Calculated properties

We ran HSE06 on Ti2AlRuN4 (P-6m2) (remark: without LO-TO splitting) and found that its highest phonon wavenumber at q = 0 (without LO–TO splitting) is 765 1/cm. We ran HSE06 on M-type LuTaO4 (C2/c) (biaxial ε_∥ = -0.5%, (001) plane) and found that its calculated band gap is 5.64 eV. We ran optB88-vdW on cubic BN ([110]–[001] shear strain: +1.2%) and found that its calculated band gap is 4.72 eV. In experiments on unstrained BN (cubic, F-43m), the band gap is 6.1 eV (single crystal, indirect, absorption onset, reflectance and transmittance). We ran r2SCAN+D3(BJ) on C14H12O8S4 (P-1) (P = 3 GPa) and found that its calculated band gap is 0.83 eV. We ran PBEsol on W3Mo4 (I4/mmm) and found that its c44 is 123.7 GPa, its ν_VRH is 0.301, its isotropic aggregate V_P is 5.792 km/s, its transverse elastic wave velocity in the polycrystal is 3.091 km/s and its elastic Debye temperature θ_D is 412.5 K. We ran SevenNet-0 (machine-learned potential) on VMnCoPt (Pmmm) (remark: doubtful: it relaxed to a cell whose proportions differ from the given one's by over 8%) and found that its G_H is 39.69 GPa, its Hill-averaged Young's modulus is 110.0 GPa, its ν_VRH is 0.385, its isotropic aggregate V_P is 4.366 km/s, its transverse elastic wave velocity in the polycrystal is 1.888 km/s and its elastic Debye temperature θ_D is 267.2 K. We ran r2SCAN on AlRhCu2Ni2 (Imm2) and found that its ρ is 8.636 g/cm³, its nearest-neighbor distance averaged over all atoms is 2.456 Å, its a-axis lattice constant is 4.639 Å, its unit-cell edge length b is 4.690 Å, its lattice parameter c is 6.617 Å and its mean bond length between the Al site and its 16 nearest neighbours is 2.768 Å. When AsIn2AlO6 (R3) is calculated with HSE12s, the calculated direct band gap is 4.140 eV. We ran r2SCAN on In4Al3As4P3 (R3m) (P = 6 GPa) and found that its electron band mass is 0.36 m₀. We ran PBEsol on KNp2Te6 (Immm) and found that its volume per atom is 32.4 A^3/atom. We ran LDA on CuCdGaS3 (Cm) (P1-type order, 57% pairs of dissimilar atoms) (remark: doubtful: it includes the strain energy of another functional's geometry) and found that its energy per atom referenced to the Cm atomic arrangement is 15.40 meV per atom. When Sc3Ni2Al (P4/mmm) is calculated with r2SCAN, the enthalpy of formation is -0.49 eV/atom. We ran PBEsol on AsSbSeTe2 (C2) and found that its volume per atom is 28.2 A^3/atom. When Sn3CdO4 (Amm2) is calculated with LDA, the mean density of states in a window of roughly ±0.2 eV centred on E_F is 0.075 states/eV per atom. When YAl3B4O12 (R32) (P = 16 GPa) is calculated with CHGNet 0.3.0 (machine-learned potential), the volume per atom is 8.5 A^3/atom. Measurements on YAl3B4O12 (R32) at ambient pressure find a volume of 9.02 Å³/atom (diffraction). When NaInSnTe4 (I-4) is calculated with MACE-MPA-0 (machine-learned potential), the enthalpy of formation is -0.41 eV/atom. When Heusler Ni2MnSb (Fm-3m) is calculated with PBEsol, the volume per atom is 13.3 A^3/atom. Experimentally, it has a volume of 13.50 Å³/atom (diffraction). When CaZn3In (I4mm) is calculated with MACE-MPA-0 (machine-learned potential), the bulk elastic modulus is 44 GPa. We ran r2SCAN on Sr3Fe2O4F2 (I4/mmm) and found that its calculated band gap is 0.00 eV. We ran r2SCAN+D3(BJ) on C14H14N4O6 (P-1) (at 1.5 GPa) and found that its longest center-to-vertex distance in the H coordination polyhedron is 1.107 Å and its change in cell volume is -6.419 %. When TiNi5Cu2 (I4/mmm) (biaxial ε_∥ = -0.8%, (001) plane) is calculated with HSE06, the volume per atom is 11.2 A^3/atom. When TiIr2Ge (Fm-3m) (using the FeIr2Ge cell parameters) is calculated with vdW-DF2, the calculated band gap is 0.00 eV. We ran MACE-MPA-0 (machine-learned potential) on MoRuCo (Amm2) (remark: without LO-TO splitting) and found that its highest phonon wavenumber at q = 0 (without LO–TO splitting) is 220 1/cm. When C10H8BCl2N2 (P-1) is calculated with r2SCAN0, the calculated direct band gap is 1.024 eV.